According to r2SCAN+rVV10, wurtzite GaN has a calculated band gap of 2.35 eV. In experiments on GaN (P63mc), the band gap is 3.39 eV (2H, direct). According to HSEsol, Y18Cu6TiSi5S42 (space group R3) has a calculated band gap of 2.51 eV. At the GW (G0W0@HSE06) level, ZrTaN3 (space group Pnma) (start: HSE06) shows a calculated band gap of 0.55 eV. According to DD-r2SCANH with spin-orbit coupling, OsSi2 (space group Cmce) has a calculated band gap of 1.45 eV. As measured, it has a band gap of 1.4 eV (thermal activation of high-temperature resistivity). According to r2SCAN, HoFe4Al8 (space group I4/mmm) (remark: 4f levels left out) has a calculated band gap of 0.00 eV. According to HSE06, Ca3In2O6 (space group Pmc21) has a calculated band gap of 3.84 eV. At the HSE06 level, MoN2 (space group P-6m2) shows a calculated band gap of 1.25 eV. At the HSE06+D3 level, InAsSe (space group Pnma) shows a calculated band gap of 1.15 eV. According to r2SCAN+rVV10, Sc5TaC4 (space group C2/m) has a calculated band gap of 0.00 eV. According to r2SCANh, In2AlN3 (space group Cmc21) has a calculated band gap of 2.02 eV. At the evGW0 level, HgZn2Te3 (space group Cc) shows a calculated band gap of 1.66 eV. At the evGW0 level, spinel CdAl2O4 (space group Fd-3m) shows a calculated band gap of 5.72 eV.